Calculated properties

compound & symmetry & functional & result & experiment \\
\hline
InTi & P4/mmm & r2SCAN meta-GGA & elastic stiffness coefficient c$_{13}$ 76.24 GPa; elastic stiffness coefficient c$_{33}$ 155.2 GPa; elastic stiffness coefficient c$_{44}$ 86.78 GPa; VRH Poisson's ratio 0.255; longitudinal acoustic velocity (polycrystalline average) 5.155 km s⁻¹; transverse wave speed c$_{T}$ in a polycrystalline solid 2.957 km s⁻¹ & - \\
ZnGeN2 & R-3m & DFT-LDA & elastic stiffness coefficient c$_{13}$ 95.98 GPa; elastic stiffness coefficient c$_{33}$ 446.7 GPa; elastic stiffness coefficient c$_{44}$ 55.55 GPa; VRH Poisson's ratio 0.296; longitudinal acoustic velocity (polycrystalline average) 7.006 km s⁻¹; transverse wave speed c$_{T}$ in a polycrystalline solid 3.774 km s⁻¹ & - \\
HfSi5N8 & R-3m & GFN1-xTB (tight binding) & elastic stiffness coefficient c$_{13}$ 130.2 GPa; elastic stiffness coefficient c$_{33}$ 430.1 GPa; elastic stiffness coefficient c$_{44}$ 143.5 GPa; VRH Poisson's ratio 0.220; longitudinal acoustic velocity (polycrystalline average) 8.877 km s⁻¹; transverse wave speed c$_{T}$ in a polycrystalline solid 5.316 km s⁻¹ & - \\
ordered AlSb$_{0.25}$As$_{0.75}$ & P3m1 & DFT (PBEsol) & elastic stiffness coefficient c$_{13}$ 33.85 GPa; elastic stiffness coefficient c$_{33}$ 136.5 GPa; elastic stiffness coefficient c$_{44}$ 27.85 GPa; VRH Poisson's ratio 0.277; empirically predicted hardness H$_{V}$ 5.234 GPa; longitudinal acoustic velocity (polycrystalline average) 5.395 km s⁻¹ & - \\
InYN$_{2}$ & R$\bar{3}$m & DFT (PBEsol) & elastic stiffness coefficient c$_{13}$ 94.21 GPa; elastic stiffness coefficient c$_{33}$ 300.6 GPa; elastic stiffness coefficient c$_{44}$ 69.60 GPa; VRH Poisson's ratio 0.286; longitudinal acoustic velocity (polycrystalline average) 6.317 km s⁻¹; transverse wave speed c$_{T}$ in a polycrystalline solid 3.459 km s⁻¹ & - \\
V$_{2}$SiC & P4/mmm & DFT (PBE) & elastic stiffness coefficient c$_{13}$ 78.21 GPa; elastic stiffness coefficient c$_{33}$ 394.3 GPa; elastic stiffness coefficient c$_{44}$ 51.77 GPa; VRH Poisson's ratio 0.296; longitudinal acoustic velocity (polycrystalline average) 7.830 km s⁻¹; transverse wave speed c$_{T}$ in a polycrystalline solid 4.218 km s⁻¹ & - \\
ordered AlP$_{0.5}$As$_{0.5}$ & R3m & DFT (PBEsol) & elastic stiffness coefficient c$_{13}$ 42.21 GPa; elastic stiffness coefficient c$_{33}$ 153.4 GPa; elastic stiffness coefficient c$_{44}$ 37.41 GPa & - \\
bct Sn & I4/mmm & r2SCAN meta-GGA & elastic stiffness coefficient c$_{13}$ 49.58 GPa; elastic stiffness coefficient c$_{33}$ 47.26 GPa; elastic stiffness coefficient c$_{44}$ 18.42 GPa; VRH Poisson's ratio 0.442; longitudinal acoustic velocity (polycrystalline average) 2.791 km s⁻¹; transverse wave speed c$_{T}$ in a polycrystalline solid 0.900 km s⁻¹ & Sn (I41/amd): longitudinal speed of sound 3.32 km/s (293 K, isotropic solid), transverse speed of sound 1.67 km/s (polycrystal, 295 K); Sn (beta (white tin), I41/amd): Poisson's ratio 0.33 \\
ordered AlTe$_{0.25}$Se$_{0.25}$S$_{0.5}$ & P3m1 & r2SCAN+D3(BJ) & elastic stiffness coefficient c$_{13}$ 9.08 GPa; elastic stiffness coefficient c$_{33}$ 31.92 GPa; elastic stiffness coefficient c$_{44}$ 8.51 GPa; VRH Poisson's ratio 0.243 & - \\
ZrSnBa$_{2}$O$_{6}$ & P4/mmm & r2SCAN meta-GGA & elastic stiffness coefficient c$_{13}$ 89.70 GPa; elastic stiffness coefficient c$_{33}$ 309.0 GPa; elastic stiffness coefficient c$_{44}$ 96.44 GPa; VRH Poisson's ratio 0.241; longitudinal acoustic velocity (polycrystalline average) 6.664 km s⁻¹; transverse wave speed c$_{T}$ in a polycrystalline solid 3.895 km s⁻¹ & - \\
ordered Mg$_{0.5}$Cd$_{0.25}$Zn$_{0.25}$S & P3m1 & DFT (PBEsol) & elastic stiffness coefficient c$_{13}$ 44.60 GPa; elastic stiffness coefficient c$_{33}$ 102.7 GPa; elastic stiffness coefficient c$_{44}$ 16.98 GPa; VRH Poisson's ratio 0.357; longitudinal acoustic velocity (polycrystalline average) 5.193 km s⁻¹; transverse wave speed c$_{T}$ in a polycrystalline solid 2.451 km s⁻¹ & - \\
Zn$_{6}$SSe$_{5}$ & P3m1 & AM05 & elastic stiffness coefficient c$_{13}$ 47.92 GPa; elastic stiffness coefficient c$_{33}$ 126.7 GPa; elastic stiffness coefficient c$_{44}$ 21.47 GPa; VRH Poisson's ratio 0.342; longitudinal acoustic velocity (polycrystalline average) 4.526 km s⁻¹; transverse wave speed c$_{T}$ in a polycrystalline solid 2.217 km s⁻¹ & - \\